Calculated properties

Compound & Symmetry & Case & Functional & Remark & Result & observed \\
\hline
C (carbon) & R$\bar{3}$m & two-dimensional structure, N = 3 layers & rVV10 & - & work function 4.34 eV & C (P63/mmc): work function 4.8 eV (film, 7 layers, Kelvin probe force microscopy in ultra-high vacuum) \\
CdSiNSb & P3m1 & - & SevenNet-0 (machine-learned potential) & - & V/N 21.0 Å³/atom & - \\
ordered Al$_{0.5}$In$_{0.5}$N & R$\bar{3}$m & neutral antisite Al on the In sublattice, 28 atoms per supercell & r²SCAN+rVV10 & - & theoretical largest gap near E$_{F}$ 2.636 eV; theoretical E$_{gap}$ (HOMO-LUMO) 2.636 eV & Al0.5In0.5N (alloy, wurtzite, P63mc): optical gap 2.56 eV (film, sputtered on sapphire, degenerate n-type 10^20-10^21 cm-3, Burstein-Moss shifted) \\
HfSnS2Se2 & Pm & sheet, 1 layer & optB88-vdW & - & cleaving energy 0.32 J/m² & - \\
NiAgCu$_{2}$Al$_{2}$(110) surface & P4mm & film thickness 8.6 Å & PBE & - & E$_{surf}$ 1.09 J/m² & - \\
Ca$_{3}$AsPO$_{8}$ & R3m & - & revTPSS & doubtful: it includes the strain energy of another functional's geometry & energy relative to the composition-weighted average of Ca$_{3}$P$_{2}$O$_{8}$ and Ca$_{3}$As$_{2}$O$_{8}$ in their R$\bar{3}$m forms 11.23 meV atom⁻¹ & - \\
NaCoF4 & Cmmm & (010) surface, 10.7 Å film & PBEsol+U & - & IP 8.38 eV & - \\
KMo3S3 & P63/m & (0001) surface, 8.8 Å film & PBE & - & IP 4.34 eV & - \\
ordered HfS$_{0.5}$Se$_{1.5}$ & P$\bar{3}$m1 & two-dimensional structure, number of layers: 1 & PBE+D3(BJ) & - & formation energy -1.32 eV atom⁻¹ & - \\
Ga$_{4}$AlAsPSb$_{3}$ & P1 & - & PET-MAD-S 1.6+D3(BJ) (machine-learned potential) & - & V/N 25.3 Å³/atom & - \\
ordered Mg$_{0.75}$Cd$_{0.25}$O & P$\bar{4}$3m & - & r²SCAN & doubtful: it includes the strain energy of another functional's geometry & energy relative to the composition-weighted average of CdO and MgO in their F$\bar{4}$3m forms 9.136 meV atom⁻¹ & - \\
Pb$_{4}$SnS$_{2}$Se$_{3}$ & C2/m & - & HSE06@PBE & - & theoretical largest gap near E$_{F}$ 0.521 eV; theoretical E$_{gap}$ (HOMO-LUMO) 0.521 eV & - \\
Ta$_{3}$CrTe$_{7}$Se & - & two-dimensional structure & MACE-MPA-0 (machine-learned potential) & - & formation energy -0.39 eV atom⁻¹ & - \\
GaNbC$_{2}$(10$\bar{1}$0) surface & P6$_{3}$mc & film thickness 5.9 Å & PBEsol & doubtful: it includes the strain energy of another functional's geometry & E$_{surf}$ 1.73 J/m² & - \\
YAl$_{2}$N$_{3}$ & Cmc2$_{1}$ & neutral Li in an interstitial position, 36-atom supercell, referenced to the pure elements & PBE & doubtful: it includes the strain energy of another functional's geometry & energy of formation 2.25 eV & - \\
In2GaP2Sb & P3m1 & (11-20) surface, 6.4 Å film & HSE06 & - & IP 5.40 eV & - \\
SrCaZn$_{4}$P$_{4}$(010) surface & C2/m & film thickness 4.0 Å & PW91 & doubtful: it includes the strain energy of another functional's geometry & E$_{surf}$ 0.76 J/m² & - \\
ordered ZrGe$_{0.5}$Si$_{1.5}$(001) surface & C2/m & film thickness 14.9 Å & PBE & - & work function 4.21 eV & - \\
La$_{3}$YO$_{6}$ & P3m1 & N atom occupying an O lattice site (site 3 of 6), sublattice concentration 1/18 & HSEsol & - & theoretical largest gap near E$_{F}$ 2.486 eV; theoretical E$_{gap}$ (HOMO-LUMO) 1.894 eV; total spin moment per cell 1 μB; largest on-site spin moment 0.558 μB & - \\
wurtzite AlAs & P63mc & (10-10) surface, 17.4 Å film & HSE06@PBE & - & conduction band minimum below the vacuum level 3.52 eV & AlAs (F-43m): electron affinity 3.5 eV (300 K) \\
InGaO$_{3}$ & Cm & - & MACE-MPA-0 (machine-learned potential) & - & V/N 12.7 Å³/atom & InGaO3 (P63/mmc): volume 11.42 Å³/atom (diffraction) \\
Cd$_{2}$ZnS$_{2}$Se(100) surface & I$\bar{4}$m2 & film thickness 4.1 Å & PBEsol+D3 & - & conduction band minimum below the vacuum level 3.46 eV & - \\
L12 PtNi3 & Pm-3m & - & SevenNet-l3i5 (machine-learned potential) & - & formation energy -0.09 eV atom⁻¹ & - \\
In$_{3}$AlGa$_{2}$S$_{3}$Se$_{3}$ & Cm & - & r²SCAN+D3(BJ)-ATM & doubtful: it includes the strain energy of another functional's geometry & formation energy -0.73 eV atom⁻¹ & - \\